RbNaAsH [P3m1]
functional: r2SCAN+rVV10
calculated E_gap: 1.19 eV

Cs₆MgC₄₈ [P6/mmm]
functional: r2SCAN
calculated E_gap: 0.00 eV

CaNiAu2 [Cmcm]
functional: r2SCAN
calculated E_gap: 0.00 eV

K2InAlTe4 [I-42m]
functional: G0W0 with spin-orbit coupling
calculated E_gap: 2.46 eV

Al₂TeO₆ [P3̄1m]
functional: HSE06
calculated E_gap: 3.60 eV

Sr2AsBr [R-3m]
functional: DD-r2SCANH with spin-orbit coupling
calculated E_gap: 2.63 eV

skutterudite Sn₃Ir₂Se₃ [R3̄]
functional: HSE06
calculated E_gap: 1.09 eV

LiMg₂SbTe [P3m1]
functional: HSE06
calculated E_gap: 1.55 eV

scheelite-type ZrSiO₄
functional: r2SCAN
calculated E_gap: 4.75 eV
measured: ZrSiO4 (I41/amd): band gap = 7.1 eV (estimate from synchrotron-excited luminescence spectra)

Ba₃SrPb₃Si [Imm2]
functional: r2SCAN
calculated E_gap: 0.00 eV

MnGe₃Se₄ [R3m]
functional: HSE06
calculated E_gap: 0.54 eV

Hg₂MoO₂F₄ [P1]
functional: r2SCAN+rVV10
calculated E_gap: 2.58 eV

ZrSn(BO₃)₂ [R3̄]
functional: r2SCAN+rVV10
calculated E_gap: 3.69 eV

Sr2GaSbO6 [I4/m]
functional: HSE06
calculated E_gap: 3.31 eV
measured: band gap = 3.52 eV (powder, 295 K, diffuse reflectance)

Na2Ca3AuSb3 [Imm2]
functional: HSE06
calculated E_gap: 1.71 eV

PtBeSi₃ [Cm]
functional: r2SCAN
calculated E_gap: 0.00 eV

NaMn₂As₂ [I4/mmm]
functional: r2SCAN
calculated E_gap: 0.00 eV

brucite Mg(OH)₂
functional: HSE06
calculated E_gap: 6.45 eV

GaB₂F₇ [C2]
functional: HSE06
calculated E_gap: 6.15 eV

IrPSe [Pmn2₁]
functional: HSE06
calculated E_gap: 1.46 eV

Li₄Ca₃Si₂N₆ [C2/m]
functional: HSE06
calculated E_gap: 3.52 eV

LiAgSe [F-43m]
functional: HSE06
calculated E_gap: 1.20 eV

Li2Zn3SiAs4 [I-42m]
functional: HSE06
calculated E_gap: 1.44 eV

YOI [P4/nmm]
functional: r2SCAN+rVV10
calculated E_gap: 3.84 eV

TlBiTi₂O₆ [R3m]
functional: HSE06
calculated E_gap: 2.37 eV

K₃InP₂ [Ibam]
functional: HSE06
calculated E_gap: 1.63 eV

Na₂BaSnS₄ [I4̄2m]
functional: r2SCAN
calculated E_gap: 3.03 eV
measured: Na2BaSnS4 (tetragonal, I-42d): band gap = 3.27 eV (single crystal)

La2MgO4 [I4/mmm]
functional: DD-r2SCANH with spin-orbit coupling
calculated E_gap: 4.60 eV

Na₂O₂ [Immm]
functional: r2SCAN+rVV10
calculated E_gap: 2.48 eV

YAsBr₆ [R3]
functional: HSE06+D3
calculated E_gap: 4.02 eV

nitronium nitrate (N2O5) [P63/mmc]
functional: HSE06
calculated E_gap: 3.17 eV

Ca₂ScSbO₆ [R3]
functional: HSE06
calculated E_gap: 5.91 eV